## LaScO2S (space group P4mm)
r²SCAN results
electronic dielectric constant: 4.67
lattice contribution to the static dielectric constant: 8.86
refractive index: 2.16
optical birefringence: 0.028
R (below Eg): 0.135
electronic polarizability αe: 12.1 Å³ per formula unit

## α′-alane
r²SCAN results
electronic dielectric constant: 3.57
lattice contribution to the static dielectric constant: 4.93
refractive index: 1.89
optical birefringence: 0.025
R (below Eg): 0.095
electronic polarizability αe: 4.30 Å³ per formula unit

## o-zirconium(IV) nitride
r²SCAN results
electronic dielectric constant: 9.66
lattice contribution to the static dielectric constant: 47.4
refractive index: 3.11
optical birefringence: 0.154
R (below Eg): 0.263
electronic polarizability αe: 15.4 Å³ per formula unit
experiment: Zr3N4 (phase not stated): refractive index 3.2

## rhombohedral Ba4Nb2WO12 (space group #160)
r²SCAN results
electronic dielectric constant: 4.60
lattice contribution to the static dielectric constant: 134
refractive index: 2.15
optical birefringence: 0.128
R (below Eg): 0.133
electronic polarizability αe: 35.4 Å³ per formula unit

## ZnGa2Te2Se2 (space group P1)
r2SCAN and r2SCAN+rVV10 results
electronic dielectric constant: 8.04
lattice contribution to the static dielectric constant: 2.87
refractive index: 2.83
optical birefringence: 0.119
R (below Eg): 0.229
electronic polarizability αe: 31.5 Å³ per formula unit

## tetragonal lithium zinc thiophosphate (space group #82)
HSE results
electronic dielectric constant: 4.35
refractive index: 2.08
optical birefringence: 0.009
R (below Eg): 0.124
electronic polarizability αe: 18.8 Å³ per formula unit

## ScMoF6 (space group Fm-3m)
HSE results
electronic dielectric constant: 2.18
refractive index: 1.48
optical birefringence: 0.000
R (below Eg): 0.037
electronic polarizability αe: 9.08 Å³ per formula unit

## monoclinic Ag2SiS3 (space group #14)
HSE results
electronic dielectric constant: 5.42
refractive index: 2.33
optical birefringence: 0.056
R (below Eg): 0.159
electronic polarizability αe: 18.3 Å³ per formula unit

## trigonal ZnMnSe2 (space group #156)
r2SCAN and PBEsol+U results
electronic dielectric constant: 6.65
lattice contribution to the static dielectric constant: 2.81
refractive index: 2.58
optical birefringence: 0.000
R (below Eg): 0.195
electronic polarizability αe: 14.9 Å³ per formula unit

## ScCr(BO3)2 (space group R-3)
HSE results
electronic dielectric constant: 3.70
refractive index: 1.92
optical birefringence: 0.093
R (below Eg): 0.100
electronic polarizability αe: 10.6 Å³ per formula unit

## ZnScInS4 (space group Imma)
r²SCAN results
electronic dielectric constant: 6.71
lattice contribution to the static dielectric constant: 7.70
refractive index: 2.59
optical birefringence: 0.032
R (below Eg): 0.196
electronic polarizability αe: 23.1 Å³ per formula unit

## monoclinic CaNb3O8 (space group #8)
HSE results
electronic dielectric constant: 7.59
refractive index: 2.76
optical birefringence: 0.574
R (below Eg): 0.219
electronic polarizability αe: 28.3 Å³ per formula unit

## monoclinic Cu3V2O9(O2) (space group #12)
HSE results
electronic dielectric constant: 4.63
refractive index: 2.15
optical birefringence: 0.546
R (below Eg): 0.134
electronic polarizability αe: 28.5 Å³ per formula unit

## Ba2HfP2N6 (space group R-3m)
HSE results
electronic dielectric constant: 5.19
refractive index: 2.28
optical birefringence: 0.324
R (below Eg): 0.152
electronic polarizability αe: 23.0 Å³ per formula unit

## monoclinic BaPd(SeO3)2 (space group #15)
HSE results
electronic dielectric constant: 3.34
refractive index: 1.83
optical birefringence: 0.291
R (below Eg): 0.086
electronic polarizability αe: 18.1 Å³ per formula unit

## tetragonal Sr2TiO3F2 (space group #129)
r²SCAN results
electronic dielectric constant: 3.40
lattice contribution to the static dielectric constant: 14.5
refractive index: 1.84
optical birefringence: 0.148
R (below Eg): 0.088
electronic polarizability αe: 11.9 Å³ per formula unit

## monoclinic SbAsSe3 (space group #11)
r2SCAN and r2SCAN+rVV10 results
remark: has imaginary modes
electronic dielectric constant: 18.1
refractive index: 4.26
optical birefringence: 1.253
R (below Eg): 0.384
electronic polarizability αe: 26.4 Å³ per formula unit
highest polar LO phonon frequency: 257 cm-1

## monoclinic magnesium dititanate (space group #15)
r²SCAN results
electronic dielectric constant: 5.12
lattice contribution to the static dielectric constant: 28.4
refractive index: 2.26
optical birefringence: 0.213
R (below Eg): 0.150
electronic polarizability αe: 11.6 Å³ per formula unit
experiment: MgTi2O5 (Cmcm): refractive index 2.11 (at 589 nm, least principal value)

## zinc-blende beryllium polonide
HSE results
electronic dielectric constant: 8.23
refractive index: 2.87
optical birefringence: 0.000
R (below Eg): 0.233
electronic polarizability αe: 8.53 Å³ per formula unit

## tetragonal Ge3O4 (space group #135)
r²SCAN results
electronic dielectric constant: 4.81
lattice contribution to the static dielectric constant: 9.70
refractive index: 2.19
optical birefringence: 0.045
R (below Eg): 0.140
electronic polarizability αe: 12.2 Å³ per formula unit

## ilmenite sodium antimonate (space group #148)
HSE results
electronic dielectric constant: 3.01
refractive index: 1.74
optical birefringence: 0.198
R (below Eg): 0.072
electronic polarizability αe: 6.21 Å³ per formula unit
experiment: refractive index 1.75 (powder, commercial grade, about 95% pure), size of the birefringence 0.21 (at 589 nm, optically negative, rotary compensator)

## rhombohedral AgV(SO4)2 (space group #148)
r2SCAN+U and HSE06 results
electronic dielectric constant: 3.14
lattice contribution to the static dielectric constant: 10.9
refractive index: 1.77
optical birefringence: 0.027
R (below Eg): 0.078
electronic polarizability αe: 14.1 Å³ per formula unit

## trigonal BaAgGaF6 (space group #149)
HSE results
electronic dielectric constant: 2.15
refractive index: 1.47
optical birefringence: 0.028
R (below Eg): 0.036
electronic polarizability αe: 10.1 Å³ per formula unit

## triclinic AgMgF6 (space group #2)
HSE results
electronic dielectric constant: 3.31
refractive index: 1.82
optical birefringence: 0.247
R (below Eg): 0.084
electronic polarizability αe: 10.3 Å³ per formula unit

## monoclinic Ca2TaWO6 (space group #14)
r2SCAN+U and HSE06 results
electronic dielectric constant: 5.56
lattice contribution to the static dielectric constant: 13.5
refractive index: 2.36
optical birefringence: 0.117
R (below Eg): 0.163
electronic polarizability αe: 17.7 Å³ per formula unit

## BaBi2Ga2O7 (space group C2)
r²SCAN results
electronic dielectric constant: 3.70
lattice contribution to the static dielectric constant: 6.46
refractive index: 1.92
optical birefringence: 0.169
R (below Eg): 0.100
electronic polarizability αe: 24.2 Å³ per formula unit

## monoclinic Tl4O3 (space group #11)
HSE results
electronic dielectric constant: 7.97
refractive index: 2.82
optical birefringence: 0.097
R (below Eg): 0.227
electronic polarizability αe: 22.5 Å³ per formula unit

## trigonal MgZnSnF6 (space group #149)
HSE results
electronic dielectric constant: 2.54
refractive index: 1.59
optical birefringence: 0.012
R (below Eg): 0.052
electronic polarizability αe: 10.0 Å³ per formula unit

## strontium ye'elimite (Sr4Al6O12(SO4)) (space group #217)
HSE results
electronic dielectric constant: 2.38
refractive index: 1.54
optical birefringence: 0.000
R (below Eg): 0.046
electronic polarizability αe: 32.2 Å³ per formula unit

## monoclinic K2CdP2O7 (space group #15)
r²SCAN results
electronic dielectric constant: 2.64
lattice contribution to the static dielectric constant: 5.22
refractive index: 1.62
optical birefringence: 0.008
R (below Eg): 0.057
electronic polarizability αe: 14.0 Å³ per formula unit

## trigonal Cs2LiGaF6 (space group #164)
HSE results
electronic dielectric constant: 2.13
refractive index: 1.46
optical birefringence: 0.005
R (below Eg): 0.035
electronic polarizability αe: 11.1 Å³ per formula unit

## monoclinic SbB3O6 (space group #5)
HSE results
electronic dielectric constant: 3.16
refractive index: 1.78
optical birefringence: 0.190
R (below Eg): 0.078
electronic polarizability αe: 11.0 Å³ per formula unit